{"compound": "zincblende chromium antimonide", "space_group": "F-43m", "method": "DFT (PBE)", "average DOS within approximately ±0.4 eV of the Fermi level [states/eV per atom]": 0.470, "near-EF spin polarization [%]": 97.13, "largest on-site spin moment [Bohr magnetons]": 3.088, "experimental value": "CrSb (P63/mmc): ordered moment = 2.7 μB (for Cr, 298 K, neutron diffraction)"}
{"compound": "Pb3CGe2", "space_group": "Cm", "method": "DFT (PBE)", "average DOS within approximately ±0.4 eV of the Fermi level [states/eV per atom]": 0.278}
{"compound": "ZrTi3Si8", "space_group": "Pmm2", "method": "DFT (PBEsol)", "average DOS within approximately ±0.4 eV of the Fermi level [states/eV per atom]": 0.271}
{"compound": "Sn4SSe7", "space_group": "Pm", "method": "r2SCAN meta-GGA", "average DOS within approximately ±0.4 eV of the Fermi level [states/eV per atom]": 0.205}
{"compound": "CoF3 (cobalt trifluoride)", "space_group": "Pm-3m", "method": "DFT (PBEsol)", "remark": "doubtful", "average DOS within approximately ±0.4 eV of the Fermi level [states/eV per atom]": 0.892, "near-EF spin polarization [%]": -65.92}
{"compound": "MnPd2Sb", "space_group": "P4/mmm", "system": "in the ferromagnetic phase", "method": "DFT (PBE)", "average DOS within approximately ±0.4 eV of the Fermi level [states/eV per atom]": 0.651, "near-EF spin polarization [%]": -10.77, "largest on-site spin moment [Bohr magnetons]": 3.984, "experimental value": "MnPd2Sb (Fm-3m): ordered moment = 4.4 μB (for Mn, magnetic and neutron diffraction study)"}
{"compound": "Co3Pd", "space_group": "Imm2", "system": "spin-unpolarized", "method": "DFT (PBEsol)", "average DOS within approximately ±0.4 eV of the Fermi level [states/eV per atom]": 2.551, "energy relative to the ferromagnetically initialized state [meV per Co atom]": 316.1}
{"compound": "RuCoNi2Si8", "space_group": "Cm", "method": "AM05", "average DOS within approximately ±0.4 eV of the Fermi level [states/eV per atom]": 0.287}
{"compound": "La3Pt2", "space_group": "R-3", "method": "DFT (PBEsol)", "average DOS within approximately ±0.4 eV of the Fermi level [states/eV per atom]": 0.950}
{"compound": "FePtNi2", "space_group": "Pmm2", "system": "uniaxially strained by +1.5% along [100], zero transverse strain", "method": "LAK", "average DOS within approximately ±0.4 eV of the Fermi level [states/eV per atom]": 0.528, "near-EF spin polarization [%]": -52.91, "largest on-site spin moment [Bohr magnetons]": 3.445}
{"compound": "In", "space_group": "R-3m", "method": "optB88-vdW", "remark": "doubtful", "average DOS within approximately ±0.4 eV of the Fermi level [states/eV per atom]": 0.469}
{"compound": "TiPt3SSe7", "space_group": "P3m1", "system": "under biaxial strain of -1.2% in the (11-20) plane", "method": "PBE+D3(BJ)", "average DOS within approximately ±0.4 eV of the Fermi level [states/eV per atom]": 0.297, "near-EF spin polarization [%]": 11.22, "largest on-site spin moment [Bohr magnetons]": 0.136, "strain energy per atom [meV/atom]": 2.202, "mean in-plane stress σ∥ (positive = tensile) [GPa]": -1.485}
{"compound": "TiRu3O8", "space_group": "Immm", "system": "under biaxial strain of +0.8% in the (001) plane", "method": "DFT (PBE)", "average DOS within approximately ±0.4 eV of the Fermi level [states/eV per atom]": 0.655, "strain energy per atom [meV/atom]": 2.094, "mean in-plane stress σ∥ (positive = tensile) [GPa]": 4.162}
{"compound": "LiFe6Ga4", "space_group": "R-3m", "system": "-4.5% biaxial strain in (0001), no Poisson relaxation", "method": "DFT (PBE)", "average DOS within approximately ±0.4 eV of the Fermi level [states/eV per atom]": 0.501, "near-EF spin polarization [%]": -24.06, "largest on-site spin moment [Bohr magnetons]": 1.963}
{"compound": "TaNbC2", "space_group": "P-6", "method": "RPBE", "average DOS within approximately ±0.4 eV of the Fermi level [states/eV per atom]": 0.536}
{"compound": "Be12Co", "space_group": "I4/mmm", "system": "under biaxial strain of -0.5% in the (001) plane", "method": "DFT (PBE)", "average DOS within approximately ±0.4 eV of the Fermi level [states/eV per atom]": 0.165}